DFT results

| Crystal | Symmetry | System | Functional | Remark | Result | observed |
|---|---|---|---|---|---|---|
| AgPN2 | I-42d | - | DFT (PBEsol) | - | elastic constant C13 165.6 GPa; elastic constant C33 275.1 GPa; elastic constant C44 106.4 GPa; Poisson's ratio (Hill average) 0.315; longitudinal speed of sound in a polycrystal 6.996 km/s; transverse speed of sound in a polycrystal 3.633 km/s | - |
| GaAl3N4 | P-43m | (001) plane strained biaxially by +1.5%, remaining dimensions unchanged | GW (G0W0 from r2SCAN) | - | calculated band gap 4.89 eV | Al0.75Ga0.25N (alloy, wurtzite, P63mc): band gap = 5.25 eV (film, 300 K, deep-UV photoluminescence) |
| Al5P2As2Sb | I-4m2 | - | PET-OMAD-S (machine-learned potential) | - | bulk modulus 69 GPa | - |
| H2CdO2 | Cm | +3% biaxial strain in the (001) plane | GW (G0W0 from PBEsol) | - | calculated band gap 3.33 eV | H2CdO2 (P-3m1): band gap = 4.45 eV (nanostructure, 40 nm, optical absorption) |
| TaMo3Se7Te | P3m1 | - | r2SCAN+D3(BJ) | - | energy of formation -0.72 eV per atom | - |
| Cu2IrHg | P4/mmm | - | PET-OMAD-S (machine-learned potential) | - | bulk modulus 180 GPa | - |
| InBiO4 | P2/c | (001) plane strained biaxially by +3%, remaining dimensions unchanged | DFT (PBEsol) | without LO-TO splitting | top optical phonon 582 cm⁻¹ | - |
| B19 TiPd | - | +2.4% biaxial strain parallel to (100) | HSE06 hybrid DFT | - | lowest optical phonon at the zone centre (negative if imaginary) 73.14 cm⁻¹ | - |